Simulation summary

Formula; Space group; Case; Method; Remark; Result; experiment
Y6RuO12; R-3; -; PBEsol; -; magnetic moment 0.11 μ_B/atom; -
MgCdCu3Al; P63mc; -; PBEsol; without LO-TO splitting; maximum zone-center phonon frequency (no LO-TO splitting) 385 cm⁻¹; -
La2NBi; P4/nmm; -; r2SCAN; -; "length of lattice vector a 4.828 Å; unit cell dimension c 9.550 Å; density 7.471 g/cc; mean nearest-neighbour distance 2.629 Å"; a = 4.806, c = 9.483 Å
N-niobium(V) oxide; -; -1.2% (001) biaxial strain; r2SCAN; -; average electron effective mass 0.72 m0; Nb2O5 (α): electron mass = 4 m_e (oxygen-deficient, n-type, Seebeck effect)
PuCo2; Fd-3m; -; LDA; doubtful: the cell is unstable against strain in DFT; K0 164 GPa; -
FeCo3Pt; P21/m; +0.75% biaxial strain in the (001) plane; PET-OMat-S (machine-learned potential); -; cell volume per atom 12.2 A^3/atom; -
wolframite nickel tungstate; -; +2% (010) biaxial strain; PBEsol; doubtful: the gap is so narrow that the bands may be inverted; average electron effective mass 0.81 m0; -
RaSnF6; R-3; -; PBEsol; -; cell volume per atom 15.3 A^3/atom; -
CB4Cl6O; R3m; -; HSE06+D3; -; calculated lowest direct bandgap 5.479 eV; -
ditantalum silicide (Ta2Si); I4/mcm; -0.8% uniaxial deformation along [100]; HISS; -; "D(E) averaged from about 0.2 eV below to about 0.2 eV above EF 0.343 states/eV per atom; ΔE vs. the undeformed cell 0.927 meV per atom; uniaxial stress (tension positive) -2.115 GPa"; -
NbPt; Pnma; -; PBEsol; -; lowest zone-center optical phonon frequency (negative if imaginary) 30.77 cm⁻¹; -
elpasolite Cs2KVF6; -; -; MACE-MPA-0 (machine-learned potential); -; cell volume per atom 20.3 A^3/atom; volume = 18.51 Å³/atom (diffraction)
BaCo2Sn2; I4/mmm; -; PBEsol; -; magnetic moment 0.17 μ_B/atom; -
SrLaScO4; I4mm; -; HSE06; -; average electron effective mass 0.61 m0; -
UCuSb; P63/mmc; -; PBEsol; doubtful: this method may have relaxed the cell to another structure than the given one; D(E) averaged from about 0.2 eV below to about 0.2 eV above EF 1.347 states/eV per atom; -
Ca8Pd; Fm-3m; -; HSE06; -; K0 19 GPa; -
C12H20CoN2O12; C2/m; P = 0.5 GPa; r2SCAN+rVV10; doubtful: it relaxed to a cell whose proportions differ from the given one's by over 8%; magnetic moment 0.06 μ_B/atom; -
Cu2Ag; P63/mmc; -; vdW-DF-C09; -; D(E) averaged from about 0.2 eV below to about 0.2 eV above EF 0.257 states/eV per atom; -
HfMn2P2; I4/mmm; -; SevenNet-0 (machine-learned potential); -; "c44 38.67 GPa; Poisson's ratio from the Hill-averaged bulk and shear moduli 0.398; longitudinal sound speed in the polycrystalline material 5.093 km/s; speed of sound (shear waves, polycrystal) 2.099 km/s; ΘD (elastic) 300.2 K"; -
Ge3AsO4F3; R3; P = 2 GPa; MACE-MPA-0 (machine-learned potential); -; cell volume per atom 15.6 A^3/atom; -
InAl5As3Bi3; P3m1; fixed InAl5As3Sb3 cell; SOGGA11-X; -; calculated band gap 1.90 eV; -
La2Al4Si4ON; P4/mmm; -; MACE-MPA-0 (machine-learned potential); doubtful: it relaxed to a cell whose proportions differ from the given one's by over 8%; "G_VRH 22.30 GPa; Young's modulus E in the Hill approximation 63.03 GPa; c11 140.7 GPa; c12 78.45 GPa; c13 107.7 GPa; c33 317.9 GPa"; -
Co3Pt2; P-3m1; -0.75% (0001) biaxial strain; MACE-MPA-0 (machine-learned potential); -; cell volume per atom 13.1 A^3/atom; -
AuAlS2; I-42d; -; r2SCAN; -; calculated lowest direct bandgap 1.277 eV; -